CeCrGe3 (P63/mmc): calculated and measured properties

Volume
- experiment: 18.74 Å³/atom (295 K, diffraction)
- calculated, r²SCAN: 19.21 Å³/atom

Band gap
- experiment: 0 eV (a metal, no gap)
- calculated, r²SCAN: 0.00 eV